Computed values

With r²SCAN+rVV10, we obtain for RaBaZnN2 in P4/mmm a bulk modulus of 59 GPa.
With DFT (r2SCAN), we obtain for HfTiO4 in P2/c a bulk modulus of 166 GPa. Experimentally, HfTiO4 (columbite-type (alpha-PbO2), disordered cations, Pbcn) has a bulk modulus of 147 GPa (ceramic, 300 K, high-pressure x-ray diffraction).
With DFT (r2SCAN), we obtain for Cr8Al3B6 in Cmmm a bulk modulus of 202 GPa.
With DFT-PBEsol, we obtain for SrLa4Ti4O15 in P-3c1 a bulk modulus of 170 GPa.
Calculations on Hf2Pd2GaBi in P-4m2 with DFT (r2SCAN) yield a bulk modulus of 129 GPa.
With DFT (r2SCAN), we obtain for Cu2BeSiSe4 in I-42m a bulk modulus of 76 GPa.
Calculations on Sr2AuH2I in P4mm with DFT (r2SCAN) yield a bulk modulus of 31 GPa.
With DFT (r2SCAN), we obtain for Mg5InGa in C2/m a bulk modulus of 47 GPa.
Calculations on SrSiP2 in I-42d with r²SCAN+rVV10 yield a bulk modulus of 62 GPa.
Calculations on Li2SrSnS4 in I-42m with DFT (r2SCAN) yield a bulk modulus of 41 GPa.
Calculations on BeNiF6 in R-3 with r²SCAN+U yield a bulk modulus of 79 GPa.
Calculations on Li3NbO4 in Pmn2_1 with DFT (r2SCAN) yield a bulk modulus of 63 GPa.
With DFT (r2SCAN), we obtain for Fe4ZnB4 in Pmmn a bulk modulus of 210 GPa.
With r²SCAN+rVV10, we obtain for BeICl in C2/c a bulk modulus of 12 GPa.
With r²SCAN+rVV10, we obtain for Rb2(N3)Cl in C2/m a bulk modulus of 17 GPa.
Calculations on Cs2ZnSnSe4 in I-42m with DFT (r2SCAN) yield a bulk modulus of 22 GPa.
Calculations on YSeF in P4/nmm with DFT (r2SCAN) yield a bulk modulus of 99 GPa.
With DFT (r2SCAN), we obtain for Sn2PoTe in P4/mmm a bulk modulus of 43 GPa.
With DFT (r2SCAN), we obtain for Li2CN2 in I4/mmm a bulk modulus of 53 GPa.
With DFT (r2SCAN), we obtain for Cr4AlB4 in Immm a bulk modulus of 244 GPa.
Calculations on ErB2C2 in P4/mbm with DFT (r2SCAN) yield a bulk modulus of 193 GPa.
Calculations on TiReOsSb in P4/nmm with r²SCAN+rVV10 yield a bulk modulus of 256 GPa.
With DFT (r2SCAN), we obtain for YRh3C in Pm-3m a bulk modulus of 213 GPa.
Calculations on 2H-LiTaSe2 in P6_3/mmc with DFT (r2SCAN) yield a bulk modulus of 75 GPa.
With r²SCAN+rVV10, we obtain for rock-salt SnTe in Fm-3m a bulk modulus of 47 GPa. In the lab, it shows a bulk modulus of 44.7 GPa (cubic, single crystal, 150 K, from single-crystal elastic constants).
With DFT (r2SCAN), we obtain for Ba4ZnSn2WO12 in P4/mmm a bulk modulus of 143 GPa.
With r²SCAN+rVV10, we obtain for Tl3SeCl in Pnma a bulk modulus of 24 GPa.
Calculations on MgTiN2 in R-3m with DFT (r2SCAN) yield a bulk modulus of 218 GPa.
With r²SCAN+rVV10, we obtain for PdZrSe2S2 in R-3m (no spin) a bulk modulus of 37 GPa.
With r²SCAN+rVV10, we obtain for K4Hf3Se14 in C2/c a bulk modulus of 22 GPa.
With r²SCAN+rVV10, we obtain for LuSCl in Pmmn a bulk modulus of 32 GPa.
Calculations on LiGaF4 in P2_1/c with DFT (r2SCAN) yield a bulk modulus of 68 GPa.